AuCu3-type LuPt<sub>3</sub> by vdW-DF2 => length of lattice vector a 4.220 Å [observed: a = 4.027 Å (X-ray powder diffraction)]